Relaxed structures from a DFT study of Mn on Al's site in AlF3 (R-3c)

They can include metastable forms and reference structures, such as a clean host or a free molecule. Learned potentials proposed many of the starting structures, and made any amorphous part.

A periodic cell (Al15F48Mn, charge +4), relaxed in HSE06:
64
Lattice="-4.884 -8.4593 0 -9.768 0 0 -4.884 -2.8198 -8.323" pbc="T T T"
F -11.103 -8.142 -7.371
F -6.913 -5.571 -7.357
F -11.248 -3.223 -7.359
F -9.237 -9.964 -7.31
F -14.296 -9.887 -7.275
F -16.03 -8.051 -7.291
F -13.574 -7.464 -7.266
F -13.762 -3.936 -7.318
F -6.279 -3.03 -7.317
F -8.701 -7.436 -7.229
F -11.82 -5.658 -7.247
F -8.735 -3.85 -7.241
Al -14.643 -8.466 -6.238
Al -9.798 -8.372 -6.176
Al -12.096 -4.255 -6.173
Al -7.383 -4.32 -6.172
F -10.811 -9.535 -5.277
F -5.87 -4.595 -5.265
F -12.609 -2.807 -5.261
F -15.713 -9.482 -5.226
F -13.258 -8.875 -5.187
F -8.403 -8.822 -5.159
F -15.006 -7.053 -5.202
F -10.298 -7.011 -5.205
F -8.312 -5.432 -5.201
F -13.193 -5.253 -5.179
F -10.67 -4.503 -5.198
F -7.7 -2.876 -5.169
Al -9.76 -5.651 -4.167
Al -14.646 -5.65 -4.165
Al -12.201 -1.42 -4.162
Al -7.318 -1.415 -4.161
F -11.808 -8.422 -3.155
F -6.334 -6.035 -3.158
F -11.118 -2.477 -3.169
F -6.905 -8.489 -3.069
F -8.849 -6.798 -3.135
F -13.642 -6.692 -3.066
F -11.207 -5.867 -3.131
F -9.22 -4.291 -3.129
F -4.51 -4.246 -3.124
F -6.271 -2.43 -3.138
F -3.817 -1.806 -3.113
F -8.705 -1.769 -3.049
Al -12.133 -6.982 -2.157
Al -7.42 -7.037 -2.164
Al -9.725 -2.932 -2.162
Al -4.874 -2.826 -2.096
F -10.776 -7.436 -1.087
F -7.697 -5.635 -1.086
F -10.816 -3.861 -1.101
F -5.955 -3.824 -1.073
F -13.235 -8.252 -1.014
F -8.273 -8.069 -0.976
F -5.754 -7.349 -1.015
F -12.598 -5.722 -0.971
F -3.498 -3.256 -1.037
F -8.423 -3.157 -0.958
F -5.214 -1.411 -1.049
F -10.281 -1.322 -1.019
Al -12.199 -4.235 -0.001
Al -7.319 -4.238 -0.001
Mn -9.759 -0.004 -0.005
Al -4.876 -0.006 -0.003

A periodic cell (Al15F48Mn, charge +2), relaxed in HSE06 with forces of up to 0.29 eV/Å left:
64
Lattice="-4.884 -8.4593 0 -9.768 0 0 -4.884 -2.8198 -8.323" pbc="T T T"
F -9.268 -9.958 -7.316
F -14.3 -9.883 -7.284
F -16.078 -8.065 -7.283
F -11.153 -8.148 -7.331
F -13.615 -7.436 -7.286
F -8.758 -7.424 -7.257
F -11.834 -5.637 -7.256
F -6.925 -5.579 -7.328
F -13.774 -3.931 -7.318
F -8.745 -3.863 -7.258
F -11.262 -3.2 -7.33
F -6.294 -3.04 -7.318
Al -14.664 -8.461 -6.242
Al -9.813 -8.363 -6.174
Al -12.123 -4.251 -6.176
Al -7.405 -4.309 -6.174
F -10.796 -9.528 -5.253
F -5.906 -4.579 -5.251
F -12.638 -2.816 -5.253
F -15.705 -9.497 -5.199
F -13.244 -8.847 -5.202
F -8.392 -8.801 -5.194
F -15.039 -7.04 -5.201
F -10.306 -7.001 -5.195
F -8.342 -5.414 -5.193
F -13.211 -5.261 -5.193
F -10.698 -4.506 -5.194
F -7.733 -2.858 -5.196
Al -9.783 -5.641 -4.166
Al -4.895 -5.641 -4.165
Al -7.337 -1.412 -4.165
Al -2.454 -1.412 -4.165
F -6.923 -8.465 -3.076
F -11.826 -8.425 -3.135
F -8.867 -6.776 -3.139
F -13.656 -6.705 -3.076
F -6.349 -6.022 -3.135
F -11.223 -5.869 -3.138
F -9.259 -4.283 -3.137
F -4.52 -4.244 -3.127
F -11.168 -2.478 -3.133
F -6.315 -2.437 -3.128
F -8.764 -1.755 -3.079
F -3.854 -1.785 -3.129
Al -12.155 -6.975 -2.154
Al -7.443 -7.03 -2.158
Al -9.746 -2.919 -2.155
Al -4.896 -2.822 -2.087
F -10.811 -7.418 -1.074
F -7.725 -5.647 -1.073
F -10.801 -3.857 -1.071
F -13.258 -8.24 -1.009
F -8.296 -8.081 -0.999
F -5.782 -7.359 -1.011
F -12.634 -5.702 -1.001
F -5.943 -3.849 -1.044
F -3.482 -3.217 -1.045
F -8.405 -3.137 -1.003
F -5.257 -1.399 -1.045
F -10.288 -1.321 -1.014
Al -7.338 -4.231 -0.004
Al -2.453 -4.232 -0.003
Al -4.896 -0.002 -0.003
Mn -0.005 -0.004 0

A periodic cell (Al15F48Mn, charge -2, net moment 2 μB), relaxed in HSE06:
64
Lattice="-4.884 -8.4593 0 -9.768 0 0 -4.884 -2.8198 -8.323" pbc="T T T"
F -14.244 -9.878 -7.268
F -16.088 -8.112 -7.268
F -11.191 -8.146 -7.31
F -13.634 -7.389 -7.273
F -8.754 -7.301 -7.254
F -6.894 -5.62 -7.309
F -8.828 -3.924 -7.251
F -11.228 -3.175 -7.317
F -9.159 -9.744 -7.207
F -11.693 -5.702 -7.242
F -13.631 -4.182 -7.164
F -6.503 -3.061 -7.187
Al -14.65 -8.457 -6.245
Al -9.751 -8.444 -6.239
Al -12.197 -4.27 -6.228
Al -7.343 -4.224 -6.233
F -10.783 -9.553 -5.23
F -15.669 -9.51 -5.205
F -13.224 -8.817 -5.214
F -15.048 -7.045 -5.214
F -10.227 -7.04 -5.204
F -8.321 -5.341 -5.203
F -5.862 -4.567 -5.233
F -10.735 -4.536 -5.203
F -12.634 -2.805 -5.233
F -8.341 -8.731 -5.118
F -13.129 -5.338 -5.079
F -7.805 -2.865 -5.11
Al -14.65 -5.64 -4.163
Al -9.766 -5.639 -4.163
Al -12.208 -1.41 -4.163
Al -7.324 -1.41 -4.163
F -11.726 -8.414 -3.216
F -6.402 -5.941 -3.246
F -11.19 -2.548 -3.207
F -6.898 -8.474 -3.093
F -13.67 -6.713 -3.092
F -8.796 -6.744 -3.123
F -11.21 -5.938 -3.122
F -9.304 -4.239 -3.122
F -4.484 -4.234 -3.111
F -6.308 -2.462 -3.111
F -3.863 -1.769 -3.121
F -8.748 -1.726 -3.095
Al -12.188 -7.055 -2.092
Al -7.334 -7.009 -2.097
Al -9.781 -2.835 -2.087
Al -4.882 -2.822 -2.08
F -5.901 -7.097 -1.161
F -13.029 -8.219 -1.139
F -10.703 -7.355 -1.075
F -7.838 -5.577 -1.084
F -10.778 -3.978 -1.071
F -5.898 -3.89 -1.052
F -3.443 -3.167 -1.057
F -10.373 -1.536 -1.118
F -5.288 -1.401 -1.057
F -8.303 -8.104 -1.008
F -12.638 -5.659 -1.016
F -8.341 -3.132 -1.015
Al -12.208 -4.23 -0.001
Al -7.324 -4.23 -0.001
Mn -9.766 0 -0.001
Al -4.882 0 -0.001

A periodic cell (Al15F48Mn, charge +4, net moment 4 μB), relaxed in HSE06 with forces of up to 0.26 eV/Å left:
64
Lattice="-4.884 -8.4593 0 -9.768 0 0 -4.884 -2.8198 -8.323" pbc="T T T"
Al -17.051 -7.158 -8.219
Al -12.266 -7.129 -8.21
F -7.046 -5.559 -7.357
F -11.241 -3.209 -7.417
F -14.054 -10.11 -7.286
F -9.262 -9.996 -7.287
F -15.996 -8.201 -7.256
F -11.115 -8.152 -7.299
F -11.793 -5.677 -7.305
F -13.737 -3.954 -7.323
F -6.314 -3.073 -7.31
F -13.651 -7.576 -7.243
F -8.695 -7.502 -7.198
F -8.787 -3.639 -7.246
Al -12.107 -4.256 -6.213
Al -14.683 -8.389 -6.059
Al -9.788 -8.385 -6.101
Al -7.299 -4.249 -6.138
F -13.184 -5.314 -5.252
F -12.609 -2.826 -5.265
F -15.619 -9.596 -5.219
F -10.788 -9.524 -5.188
F -8.337 -8.832 -5.177
F -15.133 -6.987 -5.166
F -10.265 -6.986 -5.191
F -8.33 -5.321 -5.235
F -10.678 -4.491 -5.242
F -5.831 -4.538 -5.247
F -7.738 -2.813 -5.2
F -13.246 -8.796 -5.142
Al -14.611 -5.602 -4.164
Al -9.763 -5.603 -4.184
Al -12.154 -1.428 -4.177
Al -12.237 -9.855 -4.131
F -8.796 -6.721 -3.177
F -11.213 -5.854 -3.162
F -4.373 -4.175 -3.205
F -6.361 -2.536 -3.165
F -11.796 -8.44 -3.086
F -6.824 -8.438 -3.138
F -13.65 -6.694 -3.103
F -6.284 -5.931 -3.102
F -9.265 -4.269 -3.116
F -11.16 -2.485 -3.105
F -3.787 -1.711 -3.104
F -8.743 -1.756 -3.025
Al -4.885 -2.761 -2.301
Al -7.382 -7.025 -2.209
Al -12.166 -6.94 -2.187
Al -9.737 -2.925 -2.118
F -5.352 -1.46 -1.156
F -8.352 -8.118 -1.128
F -10.796 -7.309 -1.081
F -5.656 -3.99 -1.081
F -13.231 -8.222 -1.009
F -5.772 -7.388 -1.018
F -12.639 -5.668 -1.006
F -7.615 -5.659 -1.042
F -10.874 -3.817 -1.02
F -8.353 -3.245 -0.977
F -10.255 -1.362 -0.991
F -3.785 -3.295 -0.898
Al -9.873 -8.505 -0.226
Mn -9.755 -0.015 0

A periodic cell (Al15F48Mn, charge +2, net moment 2 μB), relaxed in HSE06 with forces of up to 0.17 eV/Å left:
64
Lattice="-4.884 -8.4593 0 -9.768 0 0 -4.884 -2.8198 -8.323" pbc="T T T"
Al -17.091 -7.049 -8.322
F -14.27 -9.87 -7.28
F -9.281 -9.896 -7.287
F -16.058 -8.082 -7.288
F -11.146 -8.127 -7.33
F -13.607 -7.424 -7.27
F -8.726 -7.409 -7.253
F -11.805 -5.649 -7.267
F -6.912 -5.603 -7.323
F -13.698 -3.93 -7.292
F -8.75 -3.862 -7.26
F -11.228 -3.186 -7.32
F -6.319 -3.09 -7.29
Al -14.65 -8.459 -6.241
Al -9.781 -8.415 -6.21
Al -7.354 -4.266 -6.21
Al -12.161 -4.239 -6.21
F -15.692 -9.499 -5.216
F -10.803 -9.525 -5.244
F -13.242 -8.836 -5.195
F -8.376 -8.808 -5.175
F -15.035 -7.053 -5.201
F -10.232 -7.033 -5.203
F -13.209 -5.273 -5.187
F -8.329 -5.347 -5.201
F -5.885 -4.585 -5.236
F -10.737 -4.541 -5.199
F -12.621 -2.807 -5.23
F -7.723 -2.841 -5.18
Al -12.208 -9.868 -4.16
Al -14.65 -5.64 -4.162
Al -9.766 -5.639 -4.163
Al -12.208 -1.412 -4.162
F -6.909 -8.473 -3.096
F -11.804 -8.439 -3.143
F -13.644 -6.692 -3.088
F -8.795 -6.739 -3.126
F -6.325 -6.004 -3.14
F -11.203 -5.931 -3.124
F -9.299 -4.247 -3.122
F -4.495 -4.229 -3.122
F -11.157 -2.473 -3.149
F -6.294 -2.448 -3.13
F -8.729 -1.755 -3.08
F -3.844 -1.777 -3.113
Al -12.175 -7.016 -2.117
Al -7.369 -7.038 -2.118
Al -9.752 -2.865 -2.116
Al -4.881 -2.819 -2.088
F -10.779 -7.414 -1.065
F -7.723 -5.629 -1.06
F -10.806 -3.872 -1.073
F -5.928 -3.852 -1.059
F -13.213 -8.188 -1.036
F -8.306 -8.09 -1.007
F -5.834 -7.35 -1.034
F -12.616 -5.677 -1.002
F -8.386 -3.152 -0.996
F -3.477 -3.203 -1.037
F -10.25 -1.382 -1.038
F -5.257 -1.411 -1.045
Al -7.325 -4.229 0
Mn -9.765 0.001 0
Al -4.883 0 -0.001

A periodic cell (Al15F48Mn, charge -2, net moment 4 μB), relaxed in HSE06:
64
Lattice="-4.884 -8.4593 0 -9.768 0 0 -4.884 -2.8198 -8.323" pbc="T T T"
F -14.232 -9.879 -7.268
F -16.091 -8.115 -7.268
F -11.184 -8.149 -7.31
F -13.634 -7.385 -7.272
F -8.756 -7.285 -7.252
F -6.886 -5.613 -7.311
F -8.845 -3.94 -7.251
F -11.231 -3.162 -7.314
F -9.122 -9.723 -7.176
F -11.696 -5.694 -7.248
F -13.626 -4.158 -7.174
F -6.55 -3.041 -7.174
Al -14.65 -8.459 -6.245
Al -9.744 -8.43 -6.226
Al -12.193 -4.264 -6.226
Al -7.36 -4.226 -6.226
F -10.779 -9.557 -5.233
F -15.668 -9.516 -5.208
F -13.221 -8.812 -5.213
F -15.055 -7.045 -5.213
F -10.24 -7.032 -5.201
F -8.321 -5.354 -5.201
F -5.865 -4.56 -5.235
F -10.734 -4.531 -5.201
F -12.649 -2.8 -5.238
F -8.337 -8.708 -5.097
F -13.135 -5.338 -5.091
F -7.821 -2.869 -5.097
Al -14.65 -5.64 -4.163
Al -9.766 -5.64 -4.163
Al -12.208 -1.41 -4.163
Al -7.324 -1.41 -4.163
F -11.711 -8.41 -3.229
F -6.396 -5.941 -3.234
F -11.195 -2.571 -3.228
F -6.883 -8.479 -3.087
F -13.667 -6.718 -3.091
F -8.798 -6.748 -3.124
F -11.21 -5.925 -3.124
F -9.292 -4.247 -3.124
F -4.476 -4.234 -3.113
F -6.31 -2.467 -3.113
F -3.864 -1.764 -3.118
F -8.752 -1.722 -3.093
Al -12.172 -7.053 -2.1
Al -7.338 -7.015 -2.099
Al -9.787 -2.849 -2.099
Al -4.882 -2.82 -2.08
F -12.983 -8.237 -1.151
F -5.906 -7.121 -1.152
F -10.687 -7.339 -1.075
F -7.835 -5.585 -1.077
F -10.776 -3.994 -1.074
F -5.897 -3.894 -1.054
F -3.441 -3.165 -1.058
F -10.409 -1.556 -1.149
F -5.3 -1.4 -1.058
F -8.3 -8.118 -1.011
F -12.645 -5.666 -1.015
F -8.347 -3.131 -1.015
Al -12.208 -4.23 -0.001
Al -7.324 -4.23 -0.001
Mn -9.766 0 -0.001
Al -4.882 0 -0.001

A periodic cell (Al15F48Mn, charge +4), relaxed in DD-RSH-CAM with forces of up to 0.11 eV/Å left:
64
Lattice="-4.884 -8.4593 0 -9.768 0 0 -4.884 -2.8198 -8.323" pbc="T T T"
F -11.034 -8.022 -7.373
F -7.048 -5.575 -7.36
F -11.179 -3.335 -7.356
F -9.359 -9.961 -7.323
F -14.445 -9.879 -7.28
F -15.954 -7.93 -7.296
F -13.505 -7.596 -7.27
F -13.704 -3.832 -7.336
F -6.217 -3.135 -7.332
F -8.621 -7.552 -7.216
F -11.956 -5.666 -7.239
F -8.673 -3.727 -7.229
Al -14.643 -8.463 -6.234
Al -9.788 -8.376 -6.174
Al -12.103 -4.262 -6.168
Al -7.386 -4.312 -6.17
F -10.884 -9.427 -5.286
F -5.926 -4.708 -5.275
F -12.482 -2.792 -5.271
F -15.784 -9.353 -5.229
F -13.338 -9.013 -5.191
F -8.466 -8.928 -5.151
F -14.863 -7.056 -5.206
F -10.174 -7.02 -5.201
F -8.367 -5.324 -5.196
F -13.251 -5.144 -5.169
F -10.736 -4.605 -5.192
F -7.575 -2.878 -5.158
Al -9.76 -5.651 -4.166
Al -14.646 -5.649 -4.167
Al -12.202 -1.42 -4.16
Al -7.317 -1.416 -4.164
F -11.94 -8.419 -3.169
F -6.272 -6.145 -3.164
F -11.049 -2.368 -3.18
F -7.03 -8.501 -3.06
F -8.784 -6.696 -3.14
F -13.59 -6.577 -3.053
F -11.152 -5.976 -3.135
F -9.343 -4.282 -3.132
F -4.656 -4.239 -3.124
F -6.197 -2.305 -3.136
F -3.746 -1.933 -3.11
F -8.631 -1.874 -3.042
Al -12.132 -6.988 -2.158
Al -7.413 -7.032 -2.166
Al -9.732 -2.928 -2.16
Al -4.872 -2.824 -2.098
F -10.84 -7.556 -1.097
F -7.561 -5.626 -1.095
F -10.889 -3.744 -1.109
F -6.021 -3.695 -1.07
F -13.296 -8.149 -1
F -8.34 -7.957 -0.974
F -5.813 -7.457 -0.996
F -12.465 -5.717 -0.969
F -3.583 -3.391 -1.031
F -8.481 -3.269 -0.962
F -5.075 -1.418 -1.047
F -10.157 -1.323 -1.008
Al -12.197 -4.234 -0.004
Al -7.32 -4.237 -0.002
Mn -9.758 -0.004 -0.004
Al -4.877 -0.01 -0.005

A periodic cell (Al15F48Mn, charge +4, net moment 6 μB), relaxed in DD-RSH-CAM with forces of up to 0.15 eV/Å left:
64
Lattice="-4.884 -8.4593 0 -9.768 0 0 -4.884 -2.8198 -8.323" pbc="T T T"
Al -17.077 -7.045 -8.318
Mn -9.743 -11.125 -8.203
Al -12.403 -7.137 -8.159
F -14.2 -9.821 -7.403
F -6.985 -5.534 -7.388
F -13.623 -3.812 -7.364
F -9.256 -9.815 -7.257
F -11.123 -8.025 -7.336
F -8.687 -7.45 -7.26
F -11.907 -5.664 -7.344
F -8.661 -3.678 -7.314
F -11.099 -3.322 -7.304
F -15.966 -7.968 -7.243
F -6.203 -3.109 -7.182
F -13.667 -7.442 -7.081
Al -9.756 -8.373 -6.174
Al -12.155 -4.268 -6.196
Al -7.366 -4.257 -6.185
Al -14.749 -8.256 -5.999
F -15.699 -9.487 -5.308
F -10.851 -9.436 -5.269
F -8.432 -5.311 -5.328
F -13.323 -5.229 -5.284
F -13.354 -8.924 -5.17
F -8.364 -8.843 -5.185
F -10.213 -7.053 -5.203
F -10.829 -4.68 -5.165
F -5.987 -4.656 -5.174
F -12.522 -2.815 -5.24
F -7.678 -2.835 -5.173
F -15.133 -6.996 -4.972
Al -17.008 -9.843 -4.223
Al -9.749 -5.717 -4.216
Al -7.311 -1.415 -4.161
Al -4.881 -5.564 -4.111
F -8.665 -6.714 -3.224
F -9.249 -4.372 -3.22
F -4.446 -4.141 -3.224
F -11.027 -2.415 -3.197
F -6.167 -2.393 -3.167
F -11.919 -8.457 -3.124
F -6.836 -8.443 -3.109
F -13.551 -6.533 -3.089
F -11.056 -6.056 -3.07
F -3.67 -1.682 -3.119
F -8.646 -1.883 -3.004
F -6.235 -5.941 -2.946
Al -9.681 -3.077 -2.274
Al -4.684 -2.735 -2.304
Al -12.155 -7.012 -2.127
Al -7.37 -7.043 -2.135
F -5.865 -4.15 -1.163
F -13.367 -8.087 -1.064
F -8.431 -8.117 -1.131
F -10.811 -3.736 -1.097
F -3.549 -3.337 -1.093
F -5.264 -1.67 -1.06
F -10.848 -7.609 -1.022
F -12.441 -5.697 -0.969
F -8.416 -3.327 -1.012
F -10.548 -1.357 -1.032
F -5.951 -7.414 -0.921
F -7.747 -5.691 -0.949
Al -4.929 -0.263 -0.168

A periodic cell (Al15F48Mn, charge +2), relaxed in DD-RSH-CAM with forces of up to 0.36 eV/Å left:
64
Lattice="-4.884 -8.4593 0 -9.768 0 0 -4.884 -2.8198 -8.323" pbc="T T T"
F -9.371 -9.966 -7.327
F -14.446 -9.883 -7.287
F -11.086 -8.039 -7.338
F -16.005 -7.941 -7.287
F -13.544 -7.56 -7.289
F -7.052 -5.575 -7.336
F -13.725 -3.829 -7.331
F -11.203 -3.313 -7.338
F -6.235 -3.13 -7.332
F -8.687 -7.532 -7.242
F -11.965 -5.645 -7.241
F -8.69 -3.749 -7.24
Al -14.663 -8.461 -6.244
Al -9.807 -8.365 -6.175
Al -12.124 -4.256 -6.174
Al -7.407 -4.303 -6.175
F -10.868 -9.427 -5.264
F -5.957 -4.695 -5.265
F -12.512 -2.803 -5.268
F -15.779 -9.371 -5.202
F -13.317 -8.973 -5.204
F -8.466 -8.904 -5.176
F -14.892 -7.039 -5.204
F -10.188 -7.004 -5.193
F -8.395 -5.312 -5.19
F -13.264 -5.145 -5.176
F -10.756 -4.605 -5.19
F -7.609 -2.873 -5.177
Al -9.782 -5.642 -4.165
Al -4.896 -5.642 -4.164
Al -7.337 -1.412 -4.165
Al -2.454 -1.411 -4.165
F -11.951 -8.412 -3.152
F -6.299 -6.136 -3.154
F -11.094 -2.378 -3.152
F -7.048 -8.479 -3.063
F -8.805 -6.678 -3.14
F -13.605 -6.59 -3.062
F -11.167 -5.972 -3.141
F -9.374 -4.279 -3.137
F -4.667 -4.244 -3.126
F -6.242 -2.31 -3.125
F -8.69 -1.858 -3.066
F -3.781 -1.913 -3.128
Al -12.153 -6.98 -2.154
Al -7.437 -7.027 -2.156
Al -9.753 -2.918 -2.155
Al -4.895 -2.822 -2.085
F -10.868 -7.534 -1.09
F -7.597 -5.638 -1.091
F -10.871 -3.749 -1.086
F -13.318 -8.153 -0.996
F -8.357 -7.97 -0.993
F -5.828 -7.455 -0.997
F -12.506 -5.708 -0.993
F -6.016 -3.722 -1.041
F -3.554 -3.341 -1.043
F -8.472 -3.244 -0.994
F -5.115 -1.4 -1.043
F -10.18 -1.313 -1
Mn -4.897 -8.456 -0.003
Al -7.337 -4.233 -0.004
Al -2.454 -4.231 -0.003
Al -4.895 -0.002 -0.003

A periodic cell (Al15F48Mn, charge +2, net moment 2 μB), relaxed in DD-RSH-CAM:
64
Lattice="-4.884 -8.4593 0 -9.768 0 0 -4.884 -2.8198 -8.323" pbc="T T T"
Al -12.04 -7.218 -8.159
F -13.551 -7.527 -7.357
F -13.621 -3.923 -7.396
F -14.453 -9.866 -7.285
F -16.013 -7.938 -7.268
F -8.731 -7.543 -7.312
F -7.091 -5.606 -7.324
F -11.176 -3.356 -7.348
F -6.248 -3.242 -7.301
F -9.357 -9.978 -7.236
F -11.086 -8.254 -7.244
F -11.896 -5.755 -7.177
F -8.692 -3.728 -7.248
Al -14.665 -8.463 -6.241
Al -9.733 -8.445 -6.161
Al -7.374 -4.261 -6.208
Al -12.175 -4.246 -6.212
F -12.569 -2.745 -5.357
F -13.262 -8.956 -5.256
F -15.739 -9.385 -5.164
F -8.361 -8.786 -5.196
F -14.859 -7.047 -5.215
F -10.126 -7.015 -5.234
F -8.421 -5.211 -5.185
F -13.287 -5.119 -5.175
F -5.973 -4.72 -5.245
F -10.827 -4.603 -5.156
F -7.585 -2.84 -5.175
F -10.768 -9.451 -5.141
Al -12.207 -9.868 -4.168
Al -7.403 -9.84 -4.222
Al -9.781 -5.636 -4.165
Al -4.896 -5.641 -4.163
F -11.32 -2.471 -3.246
F -3.897 -1.87 -3.222
F -11.983 -8.444 -3.145
F -13.586 -6.557 -3.079
F -8.734 -6.614 -3.131
F -6.269 -6.161 -3.149
F -11.141 -6.051 -3.14
F -9.456 -4.224 -3.078
F -4.705 -4.231 -3.109
F -8.773 -1.872 -3.111
F -7.061 -8.522 -3.044
F -6.345 -2.351 -3.031
Al -9.992 -2.785 -2.287
Al -12.179 -7.015 -2.122
Al -7.379 -7.041 -2.117
Al -4.899 -2.807 -2.096
F -10.86 -7.546 -1.08
F -7.582 -5.572 -1.076
F -3.513 -3.319 -1.1
F -10.167 -1.36 -1.132
F -13.293 -8.06 -1.042
F -8.376 -7.939 -0.988
F -5.918 -7.422 -0.982
F -12.448 -5.655 -1.022
F -10.777 -3.701 -1.034
F -6.023 -3.72 -0.966
F -5.096 -1.409 -1.047
F -8.392 -3.064 -0.944
Al -9.776 -8.458 -0.003
Al -2.457 -4.226 0
Mn -9.769 -0.008 -0.007

A periodic cell (Al15F48Mn, charge +1, net moment 3 μB), relaxed in DD-RSH-CAM:
64
Lattice="-4.884 -8.4593 0 -9.768 0 0 -4.884 -2.8198 -8.323" pbc="T T T"
F -14.419 -9.879 -7.284
F -9.428 -9.895 -7.297
F -16.014 -7.967 -7.285
F -11.111 -8.023 -7.316
F -13.562 -7.541 -7.287
F -8.69 -7.515 -7.26
F -11.948 -5.651 -7.258
F -7.053 -5.604 -7.316
F -13.639 -3.82 -7.298
F -8.704 -3.761 -7.258
F -11.178 -3.3 -7.319
F -6.273 -3.211 -7.299
Al -14.664 -8.461 -6.244
Al -9.79 -8.413 -6.211
Al -7.375 -4.264 -6.21
Al -12.175 -4.247 -6.211
F -15.762 -9.386 -5.201
F -10.866 -9.42 -5.239
F -13.311 -8.95 -5.204
F -8.441 -8.911 -5.187
F -14.914 -7.044 -5.204
F -10.118 -7.031 -5.198
F -13.28 -5.163 -5.185
F -8.405 -5.239 -5.196
F -10.813 -4.652 -5.198
F -5.963 -4.693 -5.241
F -12.507 -2.809 -5.242
F -7.616 -2.847 -5.187
Al -9.78 -5.641 -4.165
Al -4.896 -5.641 -4.165
Al -7.338 -1.412 -4.165
Al -2.454 -1.412 -4.165
F -7.052 -8.474 -3.088
F -11.943 -8.436 -3.142
F -13.596 -6.589 -3.089
F -8.746 -6.63 -3.131
F -6.279 -6.119 -3.145
F -11.154 -6.044 -3.133
F -9.441 -4.252 -3.131
F -4.645 -4.238 -3.125
F -11.118 -2.372 -3.143
F -6.248 -2.332 -3.126
F -8.693 -1.863 -3.09
F -3.797 -1.897 -3.129
Al -12.185 -7.019 -2.119
Al -7.384 -7.036 -2.119
Al -9.77 -2.87 -2.119
Al -4.896 -2.822 -2.086
F -10.856 -7.522 -1.071
F -7.611 -5.632 -1.072
F -10.869 -3.768 -1.069
F -13.286 -8.072 -1.03
F -8.382 -7.983 -1.011
F -5.92 -7.462 -1.032
F -12.506 -5.679 -1.014
F -5.998 -3.742 -1.042
F -8.448 -3.26 -1.013
F -3.545 -3.316 -1.045
F -10.131 -1.388 -1.032
F -5.141 -1.404 -1.046
Al -7.338 -4.232 -0.003
Al -2.454 -4.231 -0.003
Al -4.896 -0.002 -0.003
Mn -0.013 -0.002 -0.004

A periodic cell (Al15F48Mn, net moment 4 μB), relaxed in DD-RSH-CAM with forces of up to 0.13 eV/Å left:
64
Lattice="-4.884 -8.4593 0 -9.768 0 0 -4.884 -2.8198 -8.323" pbc="T T T"
F -14.391 -9.872 -7.28
F -11.114 -8.052 -7.323
F -16.008 -7.981 -7.28
F -13.559 -7.522 -7.279
F -8.68 -7.481 -7.262
F -7.036 -5.618 -7.304
F -8.703 -3.772 -7.263
F -11.137 -3.3 -7.3
F -6.309 -3.223 -7.257
F -9.392 -9.851 -7.233
F -11.851 -5.702 -7.229
F -13.55 -3.949 -7.176
Al -14.65 -8.459 -6.244
Al -9.765 -8.438 -6.23
Al -12.171 -4.269 -6.206
Al -7.339 -4.24 -6.226
F -5.922 -4.681 -5.252
F -15.739 -9.388 -5.202
F -10.855 -9.414 -5.223
F -13.295 -8.943 -5.206
F -8.415 -8.895 -5.171
F -14.906 -7.047 -5.207
F -10.085 -7.035 -5.212
F -8.383 -5.213 -5.192
F -10.793 -4.654 -5.188
F -12.479 -2.815 -5.212
F -7.615 -2.843 -5.167
F -13.214 -5.215 -5.105
Al -14.65 -5.64 -4.163
Al -9.766 -5.639 -4.163
Al -12.208 -1.41 -4.163
Al -7.324 -1.41 -4.163
F -11.917 -8.436 -3.159
F -6.318 -6.065 -3.22
F -11.116 -2.383 -3.154
F -7.053 -8.464 -3.114
F -13.61 -6.599 -3.073
F -8.739 -6.626 -3.138
F -11.149 -6.067 -3.133
F -9.446 -4.244 -3.114
F -4.626 -4.232 -3.118
F -6.237 -2.337 -3.119
F -8.676 -1.865 -3.102
F -3.792 -1.89 -3.123
Al -12.192 -7.039 -2.1
Al -7.361 -7.01 -2.119
Al -9.767 -2.841 -2.095
Al -4.882 -2.821 -2.082
F -13.223 -8.056 -1.068
F -10.828 -7.507 -1.062
F -5.982 -7.33 -1.149
F -7.681 -5.577 -1.096
F -10.852 -3.798 -1.063
F -10.14 -1.428 -1.093
F -8.394 -7.979 -1.026
F -12.496 -5.661 -1.021
F -5.973 -3.757 -1.047
F -3.523 -3.298 -1.046
F -8.418 -3.228 -1.002
F -5.141 -1.407 -1.046
Al -12.208 -4.23 -0.001
Al -7.324 -4.23 -0.001
Mn -9.766 0 -0.001
Al -4.882 0 -0.001
